DFT results

With DFT (r2SCAN), we obtain for Ag$_2$Ga$_2$S$_3$Te (space group C2, no. 5) ((010) plane strained biaxially by +0.75%) (remark: without LO-TO splitting) a top optical phonon of 339 cm⁻¹. With DFT (PBEsol), we obtain for CaZn$_7$O$_8$ (space group P3m1, no. 156) ((10$\bar{1}$0) biaxial strain, ε$_∥$ = +2.25%, ε$_⊥$ = 0) (remark: without LO-TO splitting) a top optical phonon of 514 cm⁻¹. With DFT (r2SCAN), we obtain for Rb4KH5 (space group R-3m) (on the lattice of Cs4KH5) (remark: without LO-TO splitting) a top optical phonon of 670 cm⁻¹. Calculations on wurtzite CdS (space group P63mc) (-2% uniaxial strain along [0001]) with r2SCAN+D3(BJ)-ATM (remark: without LO-TO splitting) yield a top optical phonon of 302 cm⁻¹. Measurements on CdS (F-43m) find a highest zone-centre phonon of 246 cm⁻¹ (film, 4.1 nm, 100 K, in situ resonant Raman). Calculations on MgZnSi$_2$As$_4$ (space group I$\bar{4}$, no. 82) with PET-OMat-S (machine-learned potential) (remark: without LO-TO splitting) yield a top optical phonon of 378 cm⁻¹. With DFT (PBEsol), we obtain for CoNi$_3$Ga$_4$Ge$_4$ (space group I$\bar{4}$2m, no. 121) (remark: without LO-TO splitting) a top optical phonon of 267 cm⁻¹. Calculations on AlTeS (space group Cmcm, no. 63) (at a pressure of 4.5 GPa) with MACE-MPA-0 (machine-learned potential) (remark: without LO-TO splitting) yield a top optical phonon of 362 cm⁻¹. Calculations on cadmium metaniobate (CdNb$_2$O$_6$) (space group C2/m, no. 12) with DFT (r2SCAN) (remark: without LO-TO splitting) yield a top optical phonon of 851 cm⁻¹. Calculations on carbon dioxide (CO$_2$) (space group P4$_2$/mnm, no. 136) with DFT (LDA) (remark: without LO-TO splitting) yield a top optical phonon of 2391 cm⁻¹. Measurements on CO2 (alpha-CO2 (cubic), Pa-3) find a highest zone-centre phonon of 2344 cm⁻¹ (film, 65 K, infrared transmission spectroscopy). With DFT (PBEsol), we obtain for Rb3NbSeTe3 (space group R3m) (+2.4% biaxial strain in the (0001) plane) (remark: without LO-TO splitting) a top optical phonon of 316 cm⁻¹. With SG4, we obtain for TlAlPAs (space group R3m, no. 160) (remark: without LO-TO splitting) a top optical phonon of 412 cm⁻¹. Calculations on Sb$_2$Ga$_3$BP$_6$ (space group Pmm2, no. 25) with DFT (r2SCAN) (remark: without LO-TO splitting) yield a top optical phonon of 632 cm⁻¹. Calculations on Bi$_2$Sb$_2$S$_3$Te$_3$ (space group R$\bar{3}$m, no. 166) (shear strain of +6.75% between the [1$\bar{1}$00] and [0001] directions) with rVV10 (remark: without LO-TO splitting) yield a top optical phonon of 235 cm⁻¹. With DFT (r2SCAN), we obtain for Co$_2$RhNi$_3$Mg$_6$ (space group Immm, no. 71) ((001) biaxial strain, ε$_∥$ = +2%, ε$_⊥$ = 0) (remark: without LO-TO splitting) a top optical phonon of 326 cm⁻¹. Calculations on B19 VPt with DFT (LDA) (remark: without LO-TO splitting) yield a top optical phonon of 275 cm⁻¹. Calculations on Ra$_2$ZnWO$_6$ (space group Fm$\bar{3}$m, no. 225) with PET-MAD-S 1.6 (machine-learned potential) (remark: without LO-TO splitting) yield a top optical phonon of 695 cm⁻¹. With SevenNet-l3i5 (machine-learned potential), we obtain for PdPtH$_6$ (space group R$\bar{3}$, no. 148) ((10$\bar{1}$0) biaxial strain, ε$_∥$ = +1.6%, ε$_⊥$ = 0) (remark: without LO-TO splitting) a top optical phonon of 1516 cm⁻¹. With vdW-DF-cx, we obtain for 2H-tungsten(IV) telluride (space group P6$_3$/mmc, no. 194) ([0001] axis strained uniaxially by +1.6%) (remark: without LO-TO splitting) a top optical phonon of 247 cm⁻¹. With DFT (r2SCAN), we obtain for elemental silicon (Si) (space group Ia$\bar{3}$, no. 206) ((001) plane strained biaxially by -2%) (remark: without LO-TO splitting) a top optical phonon of 482 cm⁻¹. In experiments on unstrained Si (Fd-3m), the highest zone-centre phonon is 520 cm⁻¹ (Raman scattering). With hybrid DFT (HSE06), we obtain for HfCuSi$_2$ (space group P4/nmm, no. 129) ((001) biaxial strain, ε$_∥$ = +2.4%, ε$_⊥$ = 0) (remark: without LO-TO splitting) a top optical phonon of 328 cm⁻¹. Calculations on NaPtAgGe2 (space group I-4m2) with SevenNet-0 (machine-learned potential) (remark: without LO-TO splitting) yield a top optical phonon of 202 cm⁻¹. Calculations on Ge$_4$SSe$_2$Te (space group P4mm, no. 99) with DFT (PBEsol) (remark: without LO-TO splitting) yield a top optical phonon of 254 cm⁻¹. With hybrid DFT (HSE06), we obtain for CaZrSb$_2$ (space group R3m, no. 160) (remark: without LO-TO splitting) a top optical phonon of 203 cm⁻¹. With rVV10, we obtain for AsS$_2$ (space group C2/m, no. 12) (remark: without LO-TO splitting) a top optical phonon of 448 cm⁻¹.